DFT results

With AM05, we obtain for chalcopyrite cadmium tin arsenide (I-42d) an isotropic shear modulus of 24.9 GPa, an E (polycrystalline average) of 64.5 GPa, an isotropic transverse contraction ratio of 0.294, a second-order elastic constant C11 of 74.1 GPa, a second-order elastic constant C12 of 41.2 GPa and a second-order elastic constant C13 of 41.5 GPa. In experiments on it, the Young's modulus is 75 GPa.

With RPBE, we obtain for chalcopyrite cadmium germanium phosphide a total (electronic + ionic) dielectric constant of 15.8. Measurements on it find a static permittivity of 12.02 (chalcopyrite).

With optB86b-vdW, we obtain for rhombohedral boron carbide (R-3m) a lattice constant a of 5.642 Å and a c-axis lattice parameter of 12.108 Å. When it is measured, a = 5.6, c = 12.12 Å.

With DFT (PBEsol), we obtain for La3Se4 (I-43d) a cell volume per atom of 25.6 Å^3/atom. Experimentally, it has a volume of 26.45 Å³/atom (diffraction).